## SmIr3B (space group Pm-3m), +1.5% biaxial strain in the (001) plane, other dimensions held
r2SCAN results
net magnetic moment μ: 0.99 μB/atom

## CoPt3 (space group Pm-3m)
HSE06 results
net magnetic moment μ: 0.79 μB/atom
experiment: saturation moment per atom = 0.61 μB

## Ni9Pt2Co (space group P-3m1, No. 164), -0.5% biaxial strain in the (0001) plane
PBEsol results
net magnetic moment μ: 0.68 μB/atom

## Ni5Pt4Fe2Mn2 (space group Cm, No. 8)
r²SCAN+rVV10 results
net magnetic moment μ: 1.46 μB/atom

## Ge2MnSe4 (space group C2/m, No. 12), spins up-up-down
r²SCAN+rVV10 results
net magnetic moment μ: 0.17 μB/atom

## AgRhP2O8 (space group C2/m, No. 12), +1% biaxial strain in the (001) plane
HSE06 results
net magnetic moment μ: 0.00 μB/atom

## PtCe (space group Cmcm, No. 63)
rSCAN results
net magnetic moment μ: 0.30 μB/atom

## NiFe3O6 (space group Cmmm), -4.5% uniaxial strain along [001]
r2SCAN results
remark: doubtful
net magnetic moment μ: 0.52 μB/atom

## Cu5Co9 (space group Amm2, No. 38)
PBEsol results
net magnetic moment μ: 1.01 μB/atom

## Co2Ru3Ni (space group Amm2, No. 38), +3% biaxial strain in the (100) plane
PBEsol results
net magnetic moment μ: 0.37 μB/atom

## CoPd2K2S4 (space group Fmmm, No. 69), spins alternating (100) planes
r2SCAN results
net magnetic moment μ: 0.00 μB/atom

## Ni10Pd4CoFe (space group C2/m, No. 12), +0.5% uniaxial strain along [010]
r2SCAN results
net magnetic moment μ: 0.83 μB/atom

## PtNi (space group Amm2, No. 38)
MS2 results
net magnetic moment μ: 0.66 μB/atom
experiment: Ni0.5Pt0.5 (alloy, Fm-3m): saturation moment per atom = 0.22 μB (average moment per atom)

## V5MnFe4 (space group P4/mmm)
rVV10 results
net magnetic moment μ: 0.31 μB/atom

## InCr5S8 (space group C2/m)
PBEsol results
net magnetic moment μ: 1.06 μB/atom

## Cu2Ni3Ru (space group P3m1, No. 156)
GAM results
net magnetic moment μ: 0.37 μB/atom

## RhMnP (space group P-62m, No. 189)
r2SCAN results
net magnetic moment μ: 1.09 μB/atom
experiment: saturation moment per atom = 1 μB (Fe2P type)

## Fe2RuBi3O9 (space group P-3m1, No. 164)
HSE06 results
net magnetic moment μ: 0.73 μB/atom

## PtCoRhTa (space group Pmmm, No. 47), +0.5% uniaxial strain along [001]
LDA results
net magnetic moment μ: 0.06 μB/atom

## VLuO3 perovskite, at 10 GPa
OFR2 results
net magnetic moment μ: 0.40 μB/atom

## ZnCoBa2O2S2 (space group P3m1, No. 156), +3.6% biaxial strain in the (0001) plane, other dimensions held
PBEsol results
net magnetic moment μ: 0.38 μB/atom

## U4Te3O4 (space group I4/mmm), +4.5% uniaxial strain along [001]
PBEsol results
net magnetic moment μ: 0.90 μB/atom

## CuS2O7 (space group P-1, No. 2)
r2SCAN results
net magnetic moment μ: 0.10 μB/atom

## perovskite KNiF3 (space group Pm-3m)
HSE06 results
net magnetic moment μ: 0.00 μB/atom

## CoFe2Mn3 (space group Pm, No. 6)
TM results
net magnetic moment μ: 1.60 μB/atom

## MoVTe4 (space group P-3m1), +2% biaxial strain in the (0001) plane
SCAN+rVV10 results
net magnetic moment μ: 0.17 μB/atom

## WRu (space group Pm-3m)
LDA results
net magnetic moment μ: 0.00 μB/atom

## CrS (space group P6_3/mmc, No. 194), -1.2% biaxial strain in the (0001) plane
PBEsol+SOC results
net magnetic moment μ: 0.00 μB/atom

## SnMnS4 (space group P2/m, No. 10), spins ferromagnetic
rev-vdW-DF2 results
net magnetic moment μ: 0.47 μB/atom

## Sc4Ti2N (space group I4/mmm)
MVS results
net magnetic moment μ: 0.86 μB/atom

## MnPt4Fe5 (space group P4/mmm, No. 123)
PBEsol results
net magnetic moment μ: 1.84 μB/atom

## MnUBa2S6 (space group Fm-3m, No. 225), +0.5% uniaxial strain along [110]
HSE06 results
net magnetic moment μ: 0.50 μB/atom